InLiO8Rh4 [F-43m], temperature: 300 K / r2SCAN / 50% quantile of the κ_L-weighted phonon frequency distribution for a 100 nm grain size 97 cm-1 / 90% quantile of the κ_L-weighted phonon frequency distribution for a 100 nm grain size 241 cm-1
GeNb2O6 [Cc], temperature: 600 K / r2SCAN / cutoff frequency for 50% of the phonon heat transport 58 cm-1 / cutoff frequency for 90% of the phonon heat transport 261 cm-1
Na4NpO5 [I4/m] / r2SCAN / energy above hull (E_hull) 0.0 meV atom⁻¹ / cohesive energy 4.72 eV/atom / calculated density 5.28 g/cm3 / formation enthalpy with spin-orbit coupling -2.463 eV/atom [experiment: formation enthalpy = -2300 kJ/mol (298.15 K, solution calorimetry)]
GeV4Te4S4 [F-43m] / r2SCAN / V–S nearest-neighbor distance 2.32 Å / Ge–Te nearest-neighbor distance 2.56 Å